Computed values

CdZnSSe in No. 156 by DFT-PBEsol => lattice parameter a 4.009 angstrom, unit cell dimension c 6.716 angstrom, calculated density 5.130 g/cm^3, mean NN distance 2.438 angstrom, distance from cadmium to the closest atom in its first coordination shell 2.503 angstrom, d$_{max}$ from Cd to its first coordination shell 2.572 angstrom
Pd$_{2}$AgCu in No. 225 by DFT-PBEsol => lattice parameter a 6.130 angstrom, calculated density 11.08 g/cm^3, mean NN distance 2.654 angstrom
AuCdSb in F-43m by DFT-PBE => lattice parameter a 6.675 angstrom, calculated density 9.630 g/cm^3, mean NN distance 2.890 angstrom, distance from gold to the closest atom in its first coordination shell 2.890 angstrom, d$_{max}$ from Au to its first coordination shell 2.890 angstrom
WMo2N3 in P-3m1 by DFT-PBEsol => lattice parameter a 2.830 angstrom, unit cell dimension c 17.05 angstrom, calculated density 11.73 g/cm^3, mean NN distance 2.160 angstrom, distance from nitrogen to the closest atom in its first coordination shell 2.154 angstrom, d$_{max}$ from N to its first coordination shell 2.178 angstrom
PtNi$_{2}$ in No. 71, -1% [100] uniaxial strain by DFT-PBEsol => lattice parameter a 2.605 angstrom, b-axis lattice constant 3.582 angstrom, unit cell dimension c 7.744 angstrom, calculated density 14.36 g/cm^3, mean NN distance 2.540 angstrom, distance from platinum to the closest atom in its first coordination shell 2.552 angstrom
Zn2STe in R3m, -0.8% biaxial strain in the (0001) plane by DFT-PBEsol => lattice parameter a 4.014 angstrom, unit cell dimension c 19.96 angstrom, calculated density 5.195 g/cm^3, mean NN distance 2.393 angstrom, distance from zinc to the closest atom in its first coordination shell 2.307 angstrom, d$_{max}$ from Zn to its first coordination shell 2.622 angstrom
Ni3Cu3Sn2 in R-3m by DFT-PBE => lattice parameter a 4.249 angstrom, unit cell dimension c 21.09 angstrom, calculated density 9.128 g/cm^3, mean NN distance 2.590 angstrom
HfZrN$_{2}$ in No. 123 by DFT-PBE => lattice parameter a 3.232 angstrom, unit cell dimension c 4.576 angstrom, calculated density 10.34 g/cm^3, mean NN distance 2.285 angstrom
KHgSb in No. 194, -3% [1$\bar{1}$00] uniaxial strain by DFT-PBEsol => lattice parameter a 4.712 angstrom, unit cell dimension c 10.24 angstrom, calculated density 5.965 g/cm^3, mean NN distance 3.063 angstrom, distance from antimony to the closest atom in its first coordination shell 2.750 angstrom, d$_{max}$ from Sb to its first coordination shell 2.754 angstrom [experiment: unstrained KHgSb (P63/mmc): a = 4.78, c = 10.22 Å (powder diffraction)]
Cr$_{3}$WMo$_{2}$N$_{6}$ in No. 8, -2% [010] uniaxial strain by DFT-PBEsol => lattice parameter a 11.85 angstrom, b-axis lattice constant 2.708 angstrom, unit cell dimension c 7.270 angstrom, calculated density 9.627 g/cm^3, mean NN distance 2.036 angstrom, distance from molybdenum to the closest atom in its first coordination shell 2.040 angstrom
Ru$_{11}$Rh in No. 38, +1.2% equibiaxial strain in (010) by DFT (r2SCAN) => lattice parameter a 8.635 angstrom, b-axis lattice constant 2.683 angstrom, unit cell dimension c 14.23 angstrom, calculated density 12.24 g/cm^3, mean NN distance 2.654 angstrom, distance from rhodium to the closest atom in its first coordination shell 2.683 angstrom
ScGaAl$_{2}$N$_{4}$ in No. 156, -1% equibiaxial strain in (0001) by DFT-PBEsol => lattice parameter a 3.184 angstrom, unit cell dimension c 10.44 angstrom, calculated density 4.070 g/cm^3, mean NN distance 1.928 angstrom, distance from scandium to the closest atom in its first coordination shell 2.001 angstrom, d$_{max}$ from Sc to its first coordination shell 2.140 angstrom
SnGe$_{2}$N$_{4}$ in No. 160 by DFT-PBE => lattice parameter a 6.068 angstrom, unit cell dimension c 15.04 angstrom, calculated density 6.649 g/cm^3, mean NN distance 2.003 angstrom, distance from nitrogen to the closest atom in its first coordination shell 1.945 angstrom, d$_{max}$ from N to its first coordination shell 2.157 angstrom
BaSrHf2O6 in P4/mmm by DFT-PBEsol => lattice parameter a 4.125 angstrom, unit cell dimension c 8.249 angstrom, calculated density 8.020 g/cm^3, mean NN distance 2.224 angstrom, distance from hafnium to the closest atom in its first coordination shell 2.035 angstrom, d$_{max}$ from Hf to its first coordination shell 2.089 angstrom
Ta$_{2}$TiVC$_{4}$ in No. 12, -1% [010] uniaxial strain by DFT-PBEsol => lattice parameter a 10.14 angstrom, b-axis lattice constant 3.044 angstrom, unit cell dimension c 5.334 angstrom, calculated density 10.42 g/cm^3, mean NN distance 2.143 angstrom, distance from vanadium to the closest atom in its first coordination shell 2.120 angstrom
WCrGe$_{2}$Si$_{2}$ in No. 38 by DFT-PBE => lattice parameter a 4.570 angstrom, b-axis lattice constant 4.573 angstrom, unit cell dimension c 7.960 angstrom, calculated density 8.728 g/cm^3, mean NN distance 2.590 angstrom, distance from tungsten to the closest atom in its first coordination shell 2.603 angstrom
Zn$_{7}$Se$_{2}$Te$_{5}$ in No. 160 by DFT-PBE => lattice parameter a 4.289 angstrom, unit cell dimension c 73.35 angstrom, calculated density 5.345 g/cm^3, mean NN distance 2.592 angstrom, distance from zinc to the closest atom in its first coordination shell 2.486 angstrom, d$_{max}$ from Zn to its first coordination shell 2.676 angstrom
α-Ge$_{3}$N$_{4}$, +1.2% [0001] uniaxial strain by DFT-PBEsol => lattice parameter a 8.204 angstrom, unit cell dimension c 6.020 angstrom, calculated density 5.185 g/cm^3, mean NN distance 1.839 angstrom, distance from germanium to the closest atom in its first coordination shell 1.834 angstrom, d$_{max}$ from Ge to its first coordination shell 1.858 angstrom [experiment: unstrained Ge3N4 (P31c): a = 8.202, c = 5.941 Å (powder); unstrained Ge3N4 (α, P31c): density 5.25 g/cm³]
Y$_{2}$CdO$_{4}$ in No. 139, under 4 GPa by DFT-PBEsol => lattice parameter a 4.055 angstrom, unit cell dimension c 11.13 angstrom, calculated density 6.428 g/cm^3, mean NN distance 2.178 angstrom
Cd$_{2}$MgSe$_{3}$ in No. 156, +3% [1$\bar{1}$00] uniaxial strain by DFT-PBEsol => lattice parameter a 4.350 angstrom, unit cell dimension c 10.34 angstrom, calculated density 4.875 g/cm^3, mean NN distance 2.605 angstrom, distance from cadmium to the closest atom in its first coordination shell 2.629 angstrom, d$_{max}$ from Cd to its first coordination shell 2.640 angstrom
GeBi2Sb2Te7 in P-3m1 by rev-vdW-DF2 => lattice parameter a 4.345 angstrom, unit cell dimension c 23.95 angstrom, calculated density 6.902 g/cm^3, mean NN distance 3.050 angstrom
Hf2Fe2In in P4/mbm by DFT-PBE => lattice parameter a 7.213 angstrom, unit cell dimension c 3.347 angstrom
Er$_{2}$Mn$_{13}$Fe$_{4}$ in No. 160 by DFT-PBE => lattice parameter a 8.567 angstrom, unit cell dimension c 11.70 angstrom
BiSbO$_{4}$ in No. 65 by DFT-PBE => lattice parameter a 7.190 angstrom, b-axis lattice constant 7.438 angstrom, unit cell dimension c 3.320 angstrom, calculated density 7.383 g/cm^3, mean NN distance 2.077 angstrom, distance from oxygen to the closest atom in its first coordination shell 1.976 angstrom